Calculated properties

Compound; Symmetry; Case; Functional; Remark; Result; lab value
WHfO4; P4/nmm; (100) facet, film 5.3 angstroms in thickness; LDA; doubtful: the cells may differ in a second way, such as a distortion that only some of them made, so their differences needn't come from the stated change; electron work function 3.40 eV; -
NbTaAg6S8; P-4m2; neutral interstitial Cu atom, 32-atom supercell; r2SCAN; -; "computed max. energy gap near E_F 1.593 eV; computed electronic gap between occupied and empty levels 0.000 eV"; -
Sn4NbTi; I4/mcm; -; r2SCAN; -; "lattice constant a 6.924 angstrom; unit-cell parameter c 11.33 angstrom"; -
InCuAg4; P4/mmm; neutral Ag monovacancy (12-fold site), 24-atom supercell; r2SCAN; -; "average displacement of first-nearest-neighbor atoms away from the defect site -0.037 angstrom; maximum host-atom displacement 0.068 angstrom"; -
Ga2NiCa; Cmcm; -; PBEsol; -; volume 17.5 Å³/atom; volume 18.29 Å³/atom (293 K, diffraction)
AuY; Cmcm; (100) facet, film 9.2 angstroms in thickness; r²SCAN+SOC; -; surface energy σ 1.24 J/m2; -
Rh2YCa; P4/mmm; (110) facet, film 7.1 angstroms in thickness; PBEsol; -; surface energy σ 1.36 J/m2; -
InAl3PAs3; P3m1; (11-20) surface, 4.0 Å film; r2SCAN; -; electron affinity χ 3.61 eV; -
NpY3Sb4; Pm-3m; -; r2SCAN; -; formation energy from the elements -1.27 eV/atom; -
Fe5SiGe2; I4/mmm; -; PBEsol; -; computed energy gap 0.00 eV; -
ZnNi3O7; R-3; N on the O site (next to 3 Ni), 1/28 substitution; r2SCAN; -; "total magnetic moment per cell 1 μ_B; maximum atom-resolved spin moment 0.549 μ_B"; -
Mg2SiO4; Cmc21; Ta on the Mg site (4-fold site), 1/12 substitution; HSE06; -; "lattice constant a 2.832 angstrom; length of lattice vector b 9.421 angstrom; unit-cell parameter c 9.329 angstrom; mean dopant–neighbour distance over the 4 closest atoms 2.190 angstrom; ΔV_atom/V_atom 2.817 %"; -
CoRhTa4; P4/mcc; -; r²SCAN+rVV10; -; D(E) averaged from about 0.4 eV below to about 0.4 eV above E_F 0.786 states/eV per atom; -
La3P2S; P-3m1; neutral P-on-S antisite, 54-atom supercell; LDA; -; D(E) averaged from about 0.4 eV below to about 0.4 eV above E_F 0.262 states/eV per atom; -
Al4Co3; C2/m; -; PBEsol; -; D(E) averaged from about 0.4 eV below to about 0.4 eV above E_F 0.715 states/eV per atom; -
Zn5Au2Pd; C2/m; Ni on the Pd site, 1/4 substitution; r2SCAN; -; D(E) averaged from about 0.4 eV below to about 0.4 eV above E_F 0.231 states/eV per atom; -